Calculated properties

face-centered cubic Ru was studied in r2SCAN+rVV10, where its average volume per atom equals 14 Å³ per atom. In experiments on Ru (P63/mmc), the volume is 13.55 Å³/atom (diffraction).